## CuTePSe in #160
SCAN+rVV10 results
remark: doubtful: the gap is so narrow that the bands may be crossed or inverted
computed E_g: 0.07 eV

## NaCl-type tin monotelluride, +0.5% uniaxial strain along [111]
HSE06 results
computed E_g: 0.28 eV
lab value: unstrained SnTe (rock salt, Fm-3m): band gap 0.18 eV

## thallium(I) hexafluoroantimonate in #148
DD-RSH-CAM results
computed E_g: 8.28 eV

## In2Sr6O in #225, +0.5% uniaxial strain along [111]
HSE06 results
computed E_g: 0.00 eV

## palladium monosilicide in #221
r²SCAN results
computed E_g: 0.00 eV
lab value: PdSi (B31, Pnma): band gap 0 eV (a metal, no gap)

## TaSrNO2 in #26, -1% uniaxial strain along [010]
WC results
computed E_g: 1.18 eV
lab value: unstrained TaSrNO2 (alloy, I4/mcm): band gap 2.11 eV

## SnSSe in R3m, on the lattice of WSSe
HSE06+D3(BJ) results
computed E_g: 0.00 eV
lab value: SnSSe (alloy, P-3m1): band gap 1.59 eV (nanostructure, diffuse reflectance)

## Sn2Ga4FeSc2 in #139, -0.75% biaxial strain in the (001) plane
GGA-PBEsol results
computed E_g: 0.00 eV

## Hf4Nb4Mo in I4/mmm, +2.4% uniaxial strain along [100]
r²SCAN results
computed E_g: 0.00 eV

## Tl3AgNa2S6 in #12, +2.25% biaxial strain in the (001) plane
PBEsol+D3(BJ) results
remark: doubtful: the gap is so narrow that the bands may be crossed or inverted
computed E_g: 0.12 eV

## Ni3CaO4 in #223
SCAN results
computed E_g: 0.00 eV

## PtCoIr2Si2 in #156
HISS results
computed E_g: 0.00 eV